Simulation summary

B1 SrTe, (110) facet, 11.7 Å film / HSEsol / calculated electronic band gap 2.07 eV [experiment: bulk SrTe (Fm-3m): smallest direct gap = 3.6 eV (optical spectroscopy)]
In [No. 139], (001) facet, 14.0 Å film / LDA (VWN)+SOC / density of states N(E) averaged over approximately EF ± 0.2 eV 0.506 states/eV per atom
β-I₂Pt, (110) facet, 10.3 Å film / r²SCAN (remark: doubtful: it includes the strain energy of another functional's geometry) / E_surf 0.27 J m-2
AgAl₅ [No. 12], Pd replacing Ag (Pd_Ag), 1 in 6 / PET-OMAD-S (machine-learned potential) / substitution energy E_sub -1.50 eV